First-principles data

Calculations on AlRuLa2O6 (space group P4/mmm) with LDA yield a mass density of 7.484 g/cm3, an average nearest-neighbor distance of 2.030 Å, a lattice parameter along the a axis of 5.430 Å, a lattice constant c of 3.776 Å and an average Ru-site bond length (6 nearest neighbors) of 1.956 Å.

With HSE06@PBE, we obtain for an isolated sheet of ordered Bi2Se0.5Te2.5 (remark: doubtful: the k-points may have missed a band edge, or a crossing of bands) a calculated energy band gap of 1.28 eV.

With rev-vdW-DF2, we obtain for MoWSe3Te (space group P3m1) (-2.25% uniaxial strain along [11-20]) an average lateral strain of 0.420 %.

With CHGNet 0.3.0 (machine-learned potential), we obtain for rutile (titanium dioxide) (at 6 GPa) a mean atomic volume of 10.4 Å³/atom. Experimentally, TiO2 (P42/mnm) at ambient pressure has a volume of 10.41 Å³/atom (diffraction).